CsGaHP3O10 (C2): theory against experiment

Volume: calculated: r²SCAN 14.34 Å³/atom | lab: 14.22 Å³/atom (295 K, diffraction)